Computed values

r²SCAN run on Al1 Mn3 Ni4 in P4/mmm finished: mean atomic volume = 12.2 A^3/atom
r2SCAN+D4 run on rhombohedral Bi2Te3 in R-3m finished: mean atomic volume = 35.4 A^3/atom [experimental value: volume = 33.95 Å³/atom (diffraction)]
r²SCAN run on Al1 Ba2 Cu1 Mn2 P4 in Pccm finished: mean atomic volume = 20.9 A^3/atom
GGA-PBE run on KPtF6 in R-3 finished: mean atomic volume = 16.5 A^3/atom
r²SCAN run on Co2 H3 Mn2 O8 in Pm finished: mean atomic volume = 7.7 A^3/atom
r²SCAN run on Al4 C4 Y1 in P3̄m1 finished: mean atomic volume = 12.4 A^3/atom
GGA-PBE run on Gd3Ni2 in Pnma finished: mean atomic volume = 23.7 A^3/atom [experimental value: Gd3Ni2 (C2/m): volume = 23.18 Å³/atom (293 K, diffraction)]
r2SCAN+U run on tellurium(VI) oxide (TeO₃) in R3̄c finished: mean atomic volume = 11.5 A^3/atom [experimental value: volume = 11.35 Å³/atom (diffraction)]
r²SCAN run on As4 C2 Th5 in I4/m finished: mean atomic volume = 24.2 A^3/atom
r2SCAN+rVV10 run on BaSr3SbI5 in P2/m finished: mean atomic volume = 45.2 A^3/atom
r2SCAN+U run on F1 H1 La2 Ni1 O4 in Ama2 finished: mean atomic volume = 12.1 A^3/atom
GGA-PBE run on Rb3 Se4 Ta1 in P4̄2₁c finished: mean atomic volume = 38.1 A^3/atom
r²SCAN run on Li2RaZnAs2 in P3m1 finished: mean atomic volume = 22.0 A^3/atom
GGA-PBE run on Al2 Li14 Si3 in R3̄m finished: mean atomic volume = 15.3 A^3/atom
r2SCAN+D4 run on Bi3 I3 O6 Y2 in Fmm2 finished: mean atomic volume = 22.2 A^3/atom
r²SCAN run on Cr2 Na5 Nb3 O10 in P3m1 finished: mean atomic volume = 10.6 A^3/atom
r²SCAN run on Au1 Mn4 Ru1 in P4/mmm finished: mean atomic volume = 14.7 A^3/atom
r2SCAN+U run on Fe1 In1 Li2 O4 in I4̄m2 finished: mean atomic volume = 10.0 A^3/atom
GGA-PBE run on Ni12GeSi6 in R-3m finished: mean atomic volume = 12.6 A^3/atom
r²SCAN run on Cl5 Cu1 Li4 in C2/m finished: mean atomic volume = 18.0 A^3/atom
r2SCAN+D4 run on Bi1 Ir3 Sb2 Zr3 in P3m1 finished: mean atomic volume = 21.4 A^3/atom
r2SCAN+U run on Rb2CoPtF6 in Fm-3m finished: mean atomic volume = 15.3 A^3/atom
r²SCAN run on Bi5 K4 Li2 Pr4 in P3̄m1 finished: mean atomic volume = 41.4 A^3/atom
r2SCAN+U run on B2 Mn1 O4 in Pc finished: mean atomic volume = 8.8 A^3/atom